WC predicts that Zn5CdSiO8 (Immm) has a computed smallest direct gap of 0.600 eV. DD-r2SCANH predicts that AgCNSe (Pnnm) has a computed smallest direct gap of 3.928 eV and a median energy of the optical transitions of 8.346 eV. GLLB-SC predicts that C3H9Br2IS (#15) (at 4 GPa) has a computed smallest direct gap of 3.909 eV. N12 predicts that 8H-ZnS has a computed smallest direct gap of 2.445 eV. In experiments on ZnS (P63mc), the band gap is 3.83 eV (8H). r2SCAN+D3(BJ) gives C2H6Br2SSe (#14) (at 0.5 GPa) a computed smallest direct gap of 2.532 eV. DSH gives N (P42/mnm) a computed smallest direct gap of 14.73 eV. Experiment gives N2 (Pa-3) an optical gap of 8.5 eV (film, 6 K, VUV absorption). HSE predicts that Sc5AlB2N8 (P3m1) (at 3 GPa) has a computed smallest direct gap of 3.168 eV. HSE predicts that LiTlTe2 (#122) has a computed smallest direct gap of 1.457 eV. r2SCAN0 gives Ru2As3P (#6) (-1.2% biaxial strain in the (001) plane) a computed smallest direct gap of 2.410 eV. HLE17 predicts that gamma-glycine (C2H5NO2) has a computed smallest direct gap of 5.750 eV. In the lab, it shows an optical gap of 4.86 eV (UV-vis transmission). r2SCAN-L gives In3Y4BN8 (#156) a computed smallest direct gap of 0.374 eV. QSGW gives CaSnC2O6 (#148) (+3% biaxial strain in the (0001) plane) a computed smallest direct gap of 6.954 eV. Hartree-Fock predicts that Pt2SnGeSe2 (#4) (-4.5% biaxial strain in the (001) plane, other dimensions held) has a computed smallest direct gap of 6.422 eV. r²SCAN gives In3AuO6 (#2) (at 2 GPa) a computed smallest direct gap of 2.017 eV. HSE gives HfSiO4 (#65) a computed smallest direct gap of 3.567 eV and a hole mass (harmonic mean over directions) of 1.617 m_e. r²SCAN gives Mg2LaTaO6 (R-3) a computed smallest direct gap of 4.832 eV. HSE06+D3(BJ) predicts that C4H6N6O3 (#15) has a computed smallest direct gap of 3.440 eV. HSE gives Au2CdSiSe2Te2 (#42) a computed smallest direct gap of 0.325 eV. TASK gives InGa5AsP5 (P3m1) a computed smallest direct gap of 1.334 eV. TPSS predicts that Sr2SnO4 (#138) (+0.5% uniaxial strain along [001]) has a computed smallest direct gap of 3.140 eV. In the lab, unstrained Sr2SnO4 (Cmce) shows an optical gap of 4.6 eV (roughly, at an unstated temperature, by optical absorption). HSE gives beta-AgBiSe2 (at 3 GPa) a computed smallest direct gap of 1.467 eV and a median energy of the optical transitions of 3.198 eV. GGA-PBEsol predicts that C12H30I4N2 (C2/m) (at 6 GPa) has a computed smallest direct gap of 1.920 eV. M06-HF gives Sc2C3N6 (#167) (at 10 GPa) a computed smallest direct gap of 10.46 eV. GGA-PBEsol predicts that InS (#58) (+1.5% uniaxial strain along [001], other dimensions held) (remark: doubtful: it relaxed to a cell whose proportions differ from the given one's by over 8%) has a computed smallest direct gap of 1.383 eV. In the lab, unstrained InS (orthorhombic, Pnnm) shows a smallest direct gap of 2.58 eV (single crystal, 10 K, optical absorption). HSE predicts that Ge3SeTe2 (P3m1) has a computed smallest direct gap of 0.936 eV. r2SCAN+D3(BJ) gives S (#15) (-0.75% biaxial strain in the (100) plane) a computed smallest direct gap of 2.453 eV. GGA-PBEsol predicts that Os2Al3Ga (#5) has a computed smallest direct gap of 0.946 eV. HSE gives Cd3Be2S5 (#44) (on the lattice of Cd3Be2Se5) a computed smallest direct gap of 2.447 eV. r2SCANh predicts that C10H9BrClNO2 (#4) (at 8 GPa) has a computed smallest direct gap of 4.471 eV. HSE gives Ga3AlP2As2 (#42) a computed smallest direct gap of 2.106 eV. HSE predicts that Ga6BN2As5 (#8) has a computed smallest direct gap of 0.960 eV. HSE predicts that BaSrTi2Sn4O12 (#107) (+2% biaxial strain in the (001) plane, other dimensions held) has a computed smallest direct gap of 3.113 eV.